Calculated properties

Crystal; Symmetry; System; Theory; Remark; Result; observed
InGa3Te4; P3m1; +1.5% uniaxial strain along [1-100]; PBE+D3(BJ); -; "E_strained − E_unstrained 1.173 meV atom⁻¹; uniaxial stress (tension positive) 0.856 GPa"; -
trigonal GaGe2InTe5; No. 156; -; DFT (LDA); -; volume per atom 26.9 Å^3/atom; -
orthorhombic Ta2O5; No. 25; +0.75% [001]/[100] shear strain; DFT-PBE; -; "harmonic mean of the directional hole effective masses 1.887 m0; E_strained − E_unstrained 0.170 meV atom⁻¹; shear stress 0.531 GPa"; -
nevskite (BiSe); -; (0001) biaxial strain, ε = -1%; r2SCAN+D3(BJ); -; "E_strained − E_unstrained 1.526 meV atom⁻¹; mean in-plane stress σ∥ (positive = tensile) -0.802 GPa"; -
tetragonal MoReO6; No. 123; (001) biaxial strain, ε = +1.6%; DFT-PBE; -; calculated electronic band gap 0.00 eV; -
cubic ZrBaO3; -; pressure: 12 GPa; DFT-PBEsol; -; calculated electronic band gap 3.23 eV; ZrBaO3 (Pm-3m) at ambient pressure: band gap 5.1 eV (powder, UV-vis diffuse reflectance)
gahnite (Al2ZnO4); -; -; SevenNet-l3i5 (machine-learned potential); -; "shear modulus (VRH average) 95.72 GPa; E_VRH 246.2 GPa; elastic stiffness constant C11 270.1 GPa; elastic stiffness constant C12 152.1 GPa; elastic stiffness constant C44 132.4 GPa; isotropic Poisson ratio (VRH) 0.286"; shear modulus 95.1 GPa (gahnite, Voigt-Reuss-Hill average, Brillouin scattering), Young's modulus 242 GPa (spinel, ceramic, fully dense), C11 295 GPa (spinel, single crystal, 298 K, Brillouin scattering), C12 163 GPa (spinel, single crystal, 298 K, Brillouin scattering), C44 139 GPa (spinel, single crystal, 298 K, Brillouin scattering)
ScTaO4; P-4m2; -; MACE-MPA-0+D3(BJ) (machine-learned potential); -; softest optical mode frequency at q = 0 (negative if unstable) -103.9 cm⁻¹; -
cubic RuTiBa2O6; No. 225; +3% [110]/[001] shear strain; DFT-PBE; -; calculated electronic band gap 0.00 eV; -
tetragonal AgRbO; No. 139; (001) biaxial strain, ε = -1.5%; DFT-PBEsol; -; effective mass of electrons 0.49 m0; -
tetragonal Au2PbO4; No. 88; -; MACE-MPA-0 (machine-learned potential); -; "shear modulus (VRH average) 32.59 GPa; E_VRH 83.90 GPa; elastic stiffness constant C11 97.21 GPa; elastic stiffness constant C12 36.95 GPa; elastic stiffness constant C13 43.19 GPa; elastic stiffness constant C33 171.4 GPa"; -
tetragonal Ru2CeSi2; No. 139; (001) biaxial strain, ε = -1%; DFT-PBE; -; "E_strained − E_unstrained 3.393 meV atom⁻¹; mean in-plane stress σ∥ (positive = tensile) -2.913 GPa"; -
trigonal Nb2Sr4O9; No. 164; -; DFT-PBE; doubtful; harmonic mean of the directional hole effective masses 1.923 m0; -
Ti5NbC3N3; Cm; -1.6% uniaxial strain along [100]; PET-OMat-S (machine-learned potential); -; "E_strained − E_unstrained 3.096 meV atom⁻¹; uniaxial stress (tension positive) -6.099 GPa"; -
tetragonal Ga5CoTi; No. 123; pressure: 12 GPa; DFT-PBE; -; electronic DOS in a window of about ±0.2 eV centered on the Fermi energy 0.367 states/eV per atom; -
tetragonal AlTiBi2O6; No. 123; -; SevenNet-l3i5 (machine-learned potential); without LO-TO splitting; highest phonon wavenumber at q = 0 (without LO–TO splitting) 718 cm⁻¹; -
CoNiB; Ima2; -; DFT-PBEsol; -; magnetic moment per atom 0.11 μB/atom; -
γ-Ge3N4; No. 227; -; WC; -; calculated minimum direct band gap 2.203 eV; -
trigonal Bi2Y2PCl; No. 156; -; r2SCAN+rVV10; -; heat of formation -0.87 eV per atom; -
tetragonal ordered Hf0.4Zr0.6O2; No. 139; -; SevenNet-l3i5 (machine-learned potential); -; volume per atom 11.2 Å^3/atom; -
diamond-cubic Ge; Fd-3m; -; SCAN; -; volume per atom 22.8 Å^3/atom; volume 22.63 Å³/atom (diffraction)
Ga3P2As; Cc; -; GLLB-SC; doubtful; effective mass of electrons 0.14 m0; -
orthorhombic ordered SrHf0.5Ti0.5O3; No. 38; initial space group Cm; DFT (LDA); doubtful: it includes the strain energy of another functional's geometry; heat of formation -3.58 eV per atom; -
NaAg4As2; R-3m; -; r2SCAN+rVV10; -; electronic DOS in a window of about ±0.2 eV centered on the Fermi energy 0.289 states/eV per atom; -
NaSn2; I4/mmm; -; PW91; -; softest optical mode frequency at q = 0 (negative if unstable) 98.69 cm⁻¹; -
trigonal SnInCuAu2; No. 156; -; PET-OMAD-S (machine-learned potential); -; "elastic stiffness constant C44 21.27 GPa; isotropic Poisson ratio (VRH) 0.426; aggregate compressional wave velocity VP 3.040 km/s; transverse acoustic velocity vT in polycrystalline form 1.094 km/s; Debye temperature from elastic constants 137.7 K"; -
rhombohedral ordered CdSe0.5Te0.5; No. 166; -; HSE06+D4+SOC; -; calculated electronic band gap 0.00 eV; -
trigonal InCu2Ag; No. 156; -; DFT-PBE; doubtful; electronic DOS in a window of about ±0.4 eV centered on the Fermi energy 0.255 states/eV per atom; -
rhombohedral SnLuPBr; No. 160; -; r2SCAN+rVV10; -; calculated electronic band gap 0.00 eV; -
trigonal Ti3TaTe8; No. 164; -; PBE+D3(BJ); -; "calculated density 7.445 g/cm³; avg. NN distance rNN 2.754 Å; a-axis lattice constant 3.677 Å; unit cell dimension c 25.62 Å; mean distance between the tellurium site and the 3 closest atoms 2.754 Å"; -
rhombohedral CuPt2LiO6; No. 155; -; DFT-PBE; doubtful; magnetic moment per atom 0.15 μB/atom; -
tetragonal TiPbLiH6; No. 119; -; vdW-DF-cx; doubtful: the average over energy may be far from the value at the Fermi level itself, and can even change the other way; "electronic DOS in a window of about ±0.4 eV centered on the Fermi energy 0.330 states/eV per atom; spin polarization near EF 45.55 %"; -